Rb₃TcH₆ (space group Fm3̄m, cubic); HSEsol; calculated band gap: 0.57 eV
Ba₂Hg₂PBiO (space group Cm, monoclinic); HSE06 (remark: doubtful: the cells may differ in a second way, such as a distortion that only some of them made, so their differences needn't come from the stated change); calculated band gap: 0.00 eV
Ba2MgS2Br2 (space group I4/mmm), +2.4% biaxial strain in the (001) plane; LDA; calculated band gap: 2.53 eV
Ne (space group Fm3̄m, cubic); DD-r2SCANH; calculated band gap: 22.73 eV; vs experiment: Ne (Fm-3m): band gap 21.58 eV (at an unstated temperature, by optical transmission, on a film)
Rb₃K₂AgSb₂ (space group R3̄m, rhombohedral); GW (G0W0 from HSE06); calculated band gap: 1.86 eV
La2RuAlO6 (space group R-3); WC; calculated band gap: 0.00 eV
Rb₂TlPO₄ (space group Imm2, orthorhombic); SCAN; calculated band gap: 4.04 eV
α-quartz GeO₂, [11̄00] axis strained uniaxially by +0.75%; ωB97X; calculated band gap: 10.53 eV; vs experiment: unstrained GeO2 (hexagonal, quartz type, P3121): band gap 6.6 eV
SrMnNiAs2 (space group I-4m2); HSE06 (remark: doubtful); calculated band gap: 0.00 eV
Ti₅Mo₄Ru (space group P4/mmm, tetragonal); HSE06; calculated band gap: 0.00 eV
Cr3Fe (space group Pm-3n); HSE06 (remark: doubtful); calculated band gap: 0.00 eV
Y₂Sb₂Te₃ (space group R3̄m, rhombohedral); HISS; calculated band gap: 0.00 eV
MoPd₅ (space group P6̄2m, hexagonal); PBEsol; calculated band gap: 0.00 eV
Nb4Co3Ni3Cu2 (space group Pm), +1.6% biaxial strain in the (001) plane, other dimensions held; r2SCAN+SOC; calculated band gap: 0.00 eV
AgCo4 (space group I4/m); r²SCAN; calculated band gap: 0.00 eV
BaMg₂Au₂ (space group I4/mmm, tetragonal), +1.5% [001] uniaxial strain, lateral dimensions fixed; v2-sregTM; calculated band gap: 0.00 eV